Experimentally, BaRuO3 (R-3m) has a highest zone-centre phonon of 625 cm⁻¹ (9-layer polytype, single crystal, 300 K, Raman scattering). 9R-barium ruthenate [No. 166] was studied in vdW-DF-cx (remark: without LO-TO splitting), where its maximum zone-center phonon frequency (no LO-TO splitting) equals 670 cm-1.
Experiment gives LaCuO2 (R-3m) a highest zone-centre phonon of 652 cm⁻¹ (3-layer polytype, powder, Raman). Within rev-vdW-DF2, delafossite LaCuO₂ [No. 166] (remark: without LO-TO splitting) is found to have a maximum zone-center phonon frequency (no LO-TO splitting) of 632 cm-1.
Within HSEsol, V₂GeC [No. 194] (remark: without LO-TO splitting) is found to have a maximum zone-center phonon frequency (no LO-TO splitting) of 691 cm-1.
Experimentally, TbMnO3 (Pnma) has a highest zone-centre phonon of 612.2 cm⁻¹ (powder, polarized micro-Raman at room temperature). Within r2SCAN+U, TbMnO3 [Pnma] (remark: without LO-TO splitting) is found to have a maximum zone-center phonon frequency (no LO-TO splitting) of 625 cm-1.